DFT results

According to r2SCAN meta-GGA, Cu₂ZnSiSeS₃ in Pc, monoclinic has a theoretical density of 4.40 g cm⁻³, a decomposition energy ΔEd (compound minus competing phases) of 11 meV atom⁻¹ and an E_coh of 3.78 eV atom⁻¹. According to r2SCANh, monoclinic Ga₂Se₃ has a theoretical minimum direct band gap of 2.20 eV, a theoretical fundamental gap including spin–orbit effects of 2.15 eV, a theoretical density of 4.98 g cm⁻³ and a decomposition energy ΔEd (compound minus competing phases) of -22 meV atom⁻¹. In the lab, it shows a band gap of 2.28 eV (optical absorption edge) and a band gap of 1.96 eV (β, 300 K, indirect, electroabsorption).